Within rVV10, a 2D form of alpha-germanium monoselenide (3-layer) is found to have a computed smallest valence-to-conduction band gap at the same k-point of 1.012 eV. When GeSe (Pnma) is measured, the smallest direct gap is 1.52 eV (nanostructure, 4 layers, diffuse reflectance).
Within PBE0@PBE, a (11-20) surface slab of lanthanum lutetium oxide (roughly 8 angstroms thick, using the ordered phase's crystallographic axes) is found to have a computed smallest valence-to-conduction band gap at the same k-point of 5.375 eV.
a monoclinic Ca1 O6 Sc2 Zr1(010) slab (space group P21/c, #14) (10.3 Å thick film) was studied in PBEsol, where its computed smallest valence-to-conduction band gap at the same k-point equals 3.090 eV.
a cubic calcium chloride(111) slab (space group Fm-3m, #225) (7.6 Å thick film) was studied in revPBE, where its computed smallest valence-to-conduction band gap at the same k-point equals 5.481 eV. Measurements on bulk CaCl2 (Pnnm) find a band gap of 10.5 eV (single crystal, XPS and quantum yield).
Within PBEsol, a cinnabar cadmium telluride(10-10) slab (17.0 Å thick film) is found to have a computed smallest valence-to-conduction band gap at the same k-point of 0.664 eV. In experiments on bulk CdTe (zinc blende, F-43m), the band gap is 1.5 eV.
Within r2SCAN+rVV10, a 2D form of monoclinic Pt1 S2 Se2 Sn1 (space group Pm, #6) (1-layer slab) is found to have a computed smallest valence-to-conduction band gap at the same k-point of 1.595 eV.
a trigonal Al1 Ga2 N3(11-20) slab (space group P3m1, #156) (9.5 Å thick film) was studied in PBEsol, where its computed smallest valence-to-conduction band gap at the same k-point equals 1.928 eV. In the lab, Al1 Ga2 N3 (alloy, P63mc) shows a band gap of 4.09 eV (film, photoluminescence peak).
Within HSE06, a cuprite-type argentous oxide(111) slab (11.1 Å thick film) is found to have a computed smallest valence-to-conduction band gap at the same k-point of 1.445 eV. As measured, bulk Ag2O (Pn-3m) has a band gap of 1.4 eV (direct, approximate).
an orthorhombic As3 Ga2 In1(010) slab (space group Imm2, #44) (12.5 Å thick film) was studied in r²SCAN, where its computed smallest valence-to-conduction band gap at the same k-point equals 0.997 eV.
Within r²SCAN, the (001) surface of rock-salt ScN (space group Fm-3m) (11.2 Å film) is found to have a computed smallest valence-to-conduction band gap at the same k-point of 0.388 eV. As measured, bulk ScN (rock-salt, Fm-3m) has a smallest direct gap of 2.1 eV.
a rhombohedral scandium aluminate(11-20) slab (space group R3m, #160) (11.2 Å thick film) was studied in PBEsol, where its computed smallest valence-to-conduction band gap at the same k-point equals 3.875 eV.
ZrSSe (space group P3m1) was studied in r²SCAN, where its computed smallest valence-to-conduction band gap at the same k-point equals 1.566 eV.
a rock-salt sodium hydride(001) slab (21.5 Å thick film) was studied in rSCAN, where its computed smallest valence-to-conduction band gap at the same k-point equals 4.177 eV.
Within HSE06@PBE, a 2D form of monoclinic Bi1 Sb3 Se3 Te3 (space group Pm, #6) (1-layer slab) is found to have a computed smallest valence-to-conduction band gap at the same k-point of 1.313 eV.
MgCdCl4 (space group C2/m) was studied in PBEsol+D3, where its computed smallest valence-to-conduction band gap at the same k-point equals 4.060 eV.
A sheet of 4H-SnS2 (space group P63mc) (1 layer) was studied in PBE+D3, where its computed smallest valence-to-conduction band gap at the same k-point equals 1.843 eV. Experimentally, bulk SnS2 (P-3m1) has a smallest direct gap of 2.88 eV (optical measurement).
CuPt-ordered InGaAs2 (space group R3m) was studied in r²SCAN, where its computed smallest valence-to-conduction band gap at the same k-point equals 0.150 eV. Measurements on Ga0.5In0.5As (alloy, F-43m) find a band gap of 0.81 eV.
Within HSEsol, a 2D form of monoclinic Cd2 P1 S6 Sb1 (space group Cm, #8) (1-layer slab) is found to have a computed smallest valence-to-conduction band gap at the same k-point of 2.553 eV.
an orthorhombic cesium strontium bromide(100) slab (space group Pnma, #62) (12.6 Å thick film) was studied in HSE06@PBE, where its computed smallest valence-to-conduction band gap at the same k-point equals 5.307 eV.
Within PBE0@PBE, a (10-10) surface slab of gallium(III) nitride (roughly 8 Å in thickness, outermost Ga sites occupied by B) is found to have a computed smallest valence-to-conduction band gap at the same k-point of 4.029 eV.
wurtzite ZnO (space group P63mc) was studied in PBE+D3, where its computed smallest valence-to-conduction band gap at the same k-point equals 0.728 eV. When ZnO (P63mc) is measured, the band gap is 3.4 eV (0 K).
Within HSE06@PBE, a 2D form of monoclinic Bi3 Sb1 Te6 (space group Cm, #8) (1-layer slab) is found to have a computed smallest valence-to-conduction band gap at the same k-point of 1.567 eV.
The (11-20) surface of SiGe (space group P3m1) (7.9 Å film, hydrogen-capped) was studied in TPSS, where its computed smallest valence-to-conduction band gap at the same k-point equals 1.275 eV.
Within LDA, a sheet of HfZr2TiSe8 (space group P2/m) (1 layer) (remark: doubtful: the gap is so narrow that the bands may be crossed or inverted) is found to have a computed smallest valence-to-conduction band gap at the same k-point of 0.137 eV.
Within HSEsol, a 2D form of rhombohedral C1 Pb1 S1 Si1 (space group R3m, #160) (1-layer slab) is found to have a computed smallest valence-to-conduction band gap at the same k-point of 1.159 eV.
tetragonal AGS was studied in HSE06@PBE, where its computed smallest valence-to-conduction band gap at the same k-point equals 1.930 eV. Measurements on it find a band gap of 2.73 eV.
Within revPBE+D3(BJ), a trigonal Cd2 Mg1 S4 Zn1(11-20) slab (space group P3m1, #156) (8.0 Å thick film) is found to have a computed smallest valence-to-conduction band gap at the same k-point of 2.396 eV.
The (100) surface of Cs2NF (space group Imm2) (7.4 Å film) was studied in PBE, where its computed smallest valence-to-conduction band gap at the same k-point equals 0.780 eV.
monoclinic ordered HfSe0.75S1.25 (space group Cm, #8) was studied in PBE+D3(BJ), where its computed smallest valence-to-conduction band gap at the same k-point equals 0.777 eV.
rhombohedral Ge1 Sb2 Se4 (space group R3m, #160) was studied in optB88-vdW (remark: doubtful), where its computed smallest valence-to-conduction band gap at the same k-point equals 0.458 eV.
a CsCl-type rubidium bromide(110) slab (space group Pm-3m, #221) (14.4 Å thick film) was studied in LDA, where its computed smallest valence-to-conduction band gap at the same k-point equals 3.695 eV. Experimentally, bulk RbBr (Fm-3m) has a band gap of 7.7 eV (single crystal).
a trigonal calcium nitride chloride(11-20) slab (space group P-3m1, #164) (5.4 Å thick film) was studied in HSE06@PBE, where its computed smallest valence-to-conduction band gap at the same k-point equals 1.321 eV.